{"compound": "WCo2Ge3", "space_group": "P-4m2, no. 115", "method": "AM05", "DOS within ~0.2 eV of E_F [states/eV per atom]": 0.213}
{"compound": "YGdO4", "space_group": "C2/m, no. 12", "system": "C2/m order with 64% unlike pairs", "method": "PBEsol", "largest local magnetic moment (spin contribution) [μ_B]": 6.775, "ΔE vs. Cm order [meV per atom]": 0.157}
{"compound": "ScSbSTe2", "space_group": "Cm, no. 8", "method": "PET-MAD-S 1.6 (machine-learned potential)", "formation enthalpy [eV atom⁻¹]": -0.50}
{"compound": "bismuth oxytelluride", "space_group": "I4/mmm, no. 139", "method": "HSE06", "computed band gap E_g [eV]": 0.32}
{"compound": "PtAg2I3Br", "space_group": "Amm2, no. 38", "system": "on the lattice of K2PtI3Br", "method": "PBEsol", "softest optical mode frequency at q = 0 (negative if unstable) [cm-1]": -44.44}
{"compound": "C6HCl2N3O6", "space_group": "C2, no. 5", "method": "rVV10", "incompressibility [GPa]": 16}
{"compound": "4H-zinc(II) sulfide", "system": "-2% uniaxial strain along [1-100]", "method": "HLE16", "computed direct band gap [eV]": 3.635, "expt.": "unstrained ZnS (4H, P63mc): band gap 3.85 eV"}
{"compound": "Ni6PtSn", "space_group": "P4/mmm, no. 123", "method": "r²SCAN", "cell volume per atom [Å^3/atom]": 12.2}
{"compound": "Cs2Ag2HfSe4", "space_group": "C222", "method": "HSE06", "computed band gap E_g [eV]": 2.74}
{"compound": "CoCuNdP2", "space_group": "I-4m2, no. 119", "method": "HSE06", "DOS within ~0.2 eV of E_F [states/eV per atom]": 0.229, "spin polarisation near the Fermi level [%]": -0.66, "largest local magnetic moment (spin contribution) [μ_B]": 2.850}
{"compound": "TcCsF6", "space_group": "R-3m, no. 166", "system": "-3% biaxial strain in the (0001) plane", "method": "r²SCAN", "cell volume per atom [Å^3/atom]": 17.4}
{"compound": "C5OsSe5", "space_group": "C2/c, no. 15", "method": "r²SCAN", "direction-averaged optical dielectric constant": 5.435, "long-wavelength refractive index n_∞ averaged over polarisation directions": 2.331}
{"compound": "Hg2U", "space_group": "P6/mmm, no. 191", "system": "+3.6% biaxial strain in the (0001) plane, other dimensions held", "method": "PBEsol", "average nearest-neighbor distance ⟨d_NN⟩ [Å]": 2.957, "minimum first-shell distance around U [Å]": 2.957, "longest U–X distance (X = first-shell neighbor) [Å]": 3.369}
{"compound": "AlIn5Co6", "space_group": "Cmmm, no. 65", "method": "PBEsol", "longitudinal sound velocity v_l (polycrystalline) [km/s]": 4.882, "transverse elastic wave velocity in the polycrystal [km/s]": 2.353, "Debye temperature (elastic) [K]": 326.4}
{"compound": "monoclinic benzene (C6H6)", "space_group": "P21/c", "system": "-1.5% biaxial strain in the (001) plane", "method": "r2SCAN+D3(BJ)", "cell volume per atom [Å^3/atom]": 9.0, "expt.": "unstrained C6H6 (P21/c): volume 8.37 Å³/atom (120 K, diffraction)"}
{"compound": "NiFeBaP2O8", "space_group": "R3, no. 146", "method": "OFR2", "computed band gap E_g [eV]": 0.00}